Simulation summary

DFT-PBEsol gives Bi3Se4Br [C2/m, monoclinic] (-1.6% uniaxial strain parallel to [010]) a lattice constant a of 20.60 Å, a b lattice parameter of 3.992 Å, a c-axis length of 11.99 Å, a crystallographic density D_x of 7.621 g/cm^3, an average nearest-neighbor distance of 2.814 Å and a minimum first-shell distance around Se of 2.724 Å. DFT-PBEsol predicts that ordered Sn0.5Ge0.25Si0.25O2 [Cmmm, orthorhombic] has a longest center-to-vertex distance in the Si coordination polyhedron of 1.848 Å. DFT-PBE predicts that ordered CdS0.5Se0.5 [P63mc, hexagonal] has a min. optical phonon freq. at Γ (imag. as negative) of 23.99 cm⁻¹. r²SCAN+SOC predicts that KBiZr2O6 [Fm-3m] has a volume of 14.2 Å³/atom. DFT-r2SCAN gives a nanosheet of MoW2Sn2S10 a density of states N(E) averaged over approximately E_F ± 0.2 eV of 0.230 states/eV per atom. DFT-PBE gives a nanosheet of Sb3GaSe4Te2 (under an in-plane biaxial strain of +0.5%) an average nearest-neighbor distance of 2.688 Å, a separation of the outermost nuclei along the surface normal of 8.003 Å, a minimum first-shell distance around Ga of 2.432 Å and a longest center-to-vertex distance in the Ga coordination polyhedron of 2.553 Å. DFT (LDA) predicts that Hf5TaN6 [P2/m] has a density of states N(E) averaged over approximately E_F ± 0.4 eV of 0.305 states/eV per atom. mBJ gives Ag3AsSe3 [R3c] (+2.25% biaxial strain in the (0001) plane) a hole effective mass (harmonic mean over directions) of 0.490 m₀. PW91 predicts that a nanosheet of ordered In0.5Ga0.5NbS2Se2 (remark: doubtful) has an electron affinity χ of 5.39 eV. HSE06@PBE gives Ruddlesden-Popper Sr2SnO4 [I4/mmm] a calculated lowest direct bandgap of 4.856 eV. In experiments on Sr2SnO4 (Cmce), the optical gap is 4.6 eV (roughly, at an unstated temperature, by optical absorption). PET-OMAD-S (machine-learned potential) predicts that ordered Ge0.25Si0.75 [P3m1, trigonal] (remark: without LO-TO splitting) has a maximum zone-center phonon frequency (no LO-TO splitting) of 484 cm⁻¹. As measured, Ge0.25Si0.75 (diamond-type random alloy, Fd-3m) has a highest zone-centre phonon of 502 cm⁻¹ (film, 300 K, Raman scattering). r²SCAN+rVV10 gives quartz (silica) [P3121, trigonal] ((0001)-plane biaxial strain: -1.5%) a conduction-band effective mass of 0.48 m₀. In the lab, SiO2 (amorphous) shows an electron mass of 0.5 m_e (film, tunnelling effective mass, thermally grown thin oxide, Fowler-Nordheim tunnelling). rev-vdW-DF2 predicts that Zr2TiS3Se3 [P3m1, trigonal] (remark: doubtful: the gap is so narrow that the bands may be crossed or inverted) has a calculated bandgap of 0.11 eV. PET-OMat-S+D3(BJ) (machine-learned potential) gives ordered MgCl1.5Br0.5 [P3m1, trigonal] an elastic tensor component C44 of 7.70 GPa. r²SCAN+rVV10 gives Hf3SrBa2O9 [P-3m1, trigonal] a calculated bandgap of 4.12 eV. PBE+D3(BJ) predicts that CdAsTe3 [C2/m, monoclinic] has a crystallographic density D_x of 6.144 g/cm^3, an average nearest-neighbor distance of 2.660 Å, a lattice constant a of 7.016 Å, a b lattice parameter of 12.21 Å, a c-axis length of 7.551 Å and an interaxial angle β in the conventional cell of 107.6 deg. r²SCAN+D3(BJ) gives Al3Ga2InP6 [P31m, trigonal] a compression modulus of 88 GPa. MACE-MPA-0+D3(BJ) (machine-learned potential) gives In2AgLiSe4 [I-4, tetragonal] a ΔE_f of -0.64 eV per atom. PET-OMat-S (machine-learned potential) gives SrAs2O6 [P-31m, trigonal] (lattice fixed to that of CaAs2O6) an elastic tensor component C44 of 65.64 GPa, a Hill-averaged Poisson ratio of 0.304, a longitudinal sound velocity v_l (polycrystalline) of 6.919 km s⁻¹, a v_t (polycrystal) of 3.668 km s⁻¹ and a Debye characteristic temperature from elastic data of 533.2 K. GFN1-xTB (tight binding) gives Ge2Si [Imm2] a hole effective mass (harmonic mean over directions) of 0.156 m₀. WC predicts that cubic BaTiO3 [Pm-3m] has a calculated lowest direct bandgap of 1.868 eV. As measured, it has a band gap of 3.41 eV (thermal gap from high-temperature equilibrium conductivity (above 600 C), conductivity minimum vs PO2). DFT-PBEsol predicts that C15 TaV2 [Fd-3m] (-1.5% biaxial strain in the (001) plane) has a volume of 14.4 Å³/atom. Experiment gives unstrained TaV2 (Fd-3m) a volume of 15.29 Å³/atom (diffraction). DFT-PBEsol gives hcp hafnium [P63/mmc, hexagonal] an in-plane ρλ product of 15.22 10⁻¹⁶ Ω m² and a ρλ product along [001] of 11.30 10⁻¹⁶ Ω m². EAM (force field) gives TaMoCo4 [F-43m] a modulus of rigidity (Hill average) of 71.12 GPa, a Young's modulus (Voigt–Reuss–Hill average) of 188.7 GPa, an elastic tensor component C11 of 254.6 GPa, an elastic tensor component C12 of 145.0 GPa, an elastic tensor component C44 of 84.66 GPa and a Hill-averaged Poisson ratio of 0.327. BLYP gives CoIr7Ti4 [C2/m, monoclinic] a density of states N(E) averaged over approximately E_F ± 0.4 eV of 1.235 states/eV per atom. r²SCAN+rVV10 gives Au [Im-3m] a volume of 17.4 Å³/atom. Measurements on Au (Fm-3m) find a volume of 16.96 Å³/atom (diffraction). DFT-PBE gives germanium diselenide [Fdd2, orthorhombic] ((001)-plane biaxial strain: +1.5%) a calculated lowest direct bandgap of 1.573 eV. Measurements on unstrained GeSe2 (P21/c) find a band gap of 2.74 eV (at an unstated temperature). MACE-MPA-0 (machine-learned potential) gives B2 RuSc [Pm-3m, cubic] (-1.2% uniaxial strain parallel to [001]) a min. optical phonon freq. at Γ (imag. as negative) of 162.2 cm⁻¹. DFT-PBEsol predicts that ZrSiC2 [R3m, rhombohedral] has a min. optical phonon freq. at Γ (imag. as negative) of 128.7 cm⁻¹. Stillinger-Weber (force field) predicts that Cd3SSe2 [I-4m2] has a compression modulus of 56 GPa. DFT-PBE gives 4H-ZnS [P63mc] (-2.25% biaxial strain in the (0001) plane) a volume of 19.5 Å³/atom. When unstrained ZnS (4-layer polytype, P63mc) is measured, the volume is 19.81 Å³/atom (diffraction). Tersoff (force field) gives ordered Ge0.75Si0.25 [P-4m2, tetragonal] ((100)-plane biaxial strain: -2%) an E_strain of 10.54 meV atom⁻¹ and a mean in-plane stress (negative in compression) of -3.968 GPa.